According to r2SCAN, monoclinic CsSnH<sub>2</sub>Br (Cm, no. 8) has a V/N of 30.0 Å³ per atom.
According to r²SCAN-L, tetragonal Pd<sub>3</sub>CuGa<sub>2</sub> (P4/mmm, no. 123) has a V/N of 14.3 Å³ per atom.
According to r2SCAN, Na2WO2F4 (C2/m) has a V/N of 15.0 Å³ per atom. In experiments on Na2WO2F4 (Pbcn), the volume is 13.99 Å³/atom (diffraction).
According to PBEsol, cubic RhCu (Pm-3m, no. 221) has a V/N of 12.6 Å³ per atom.
At the BEEF-vdW level, orthorhombic ordered Sn<sub>0.1</sub>Ge<sub>0.3</sub>Si<sub>0.6</sub> (Imm2, no. 44) (+1.5% biaxial strain in the (100) plane) shows a V/N of 23.3 Å³ per atom.
According to GFN1-xTB (tight binding), cubic AlB<sub>3</sub>N<sub>4</sub> (P-43m, no. 215) (at 4 GPa) has a V/N of 7.1 Å³ per atom.
At the PET-OMat-S (machine-learned potential) level, AlB2-type ScB2 (P6/mmm) (-0.8% biaxial strain in the (0001) plane) shows a V/N of 9.9 Å³ per atom. When unstrained ScB2 (P6/mmm) is measured, the volume is 10.08 Å³/atom (diffraction).
According to r2SCAN, HgWO4 (C2/c) has a V/N of 13.7 Å³ per atom. Experiment gives it a volume of 13.47 Å³/atom (295 K, diffraction).
According to r²SCAN+SOC, trigonal BaCaCu<sub>2</sub>Zn<sub>2</sub> (P-3m1, no. 164) has a V/N of 23.1 Å³ per atom.
At the optB86b-vdW level, cubic NiCuTe (F-43m, no. 216) (-2% biaxial strain in the (001) plane) shows a V/N of 16.5 Å³ per atom.
According to HSE03, rhombohedral Hf<sub>2</sub>GaC (R3m, no. 160) has a V/N of 16.4 Å³ per atom.
According to MACE-MPA-0+D3(BJ) (machine-learned potential), MgTe (F-43m) (+2.4% biaxial strain in the (001) plane) has a V/N of 33.1 Å³ per atom. In experiments on unstrained MgTe (P63mc), the volume is 33.00 Å³/atom (diffraction).
According to PBEsol, PbCdSn2Te2Se2 (Pmmm) has a V/N of 28.3 Å³ per atom.
According to r2SCAN, cubic MgO<sub>2</sub> (-2% biaxial strain in the (001) plane) has a V/N of 9.1 Å³ per atom.
At the HSE06 level, Cd2ZrN2 (P-3m1) shows a V/N of 14.8 Å³ per atom.
According to r2SCAN, hexagonal CrNi<sub>5</sub> (P-62m, no. 189) has a V/N of 10.9 Å³ per atom.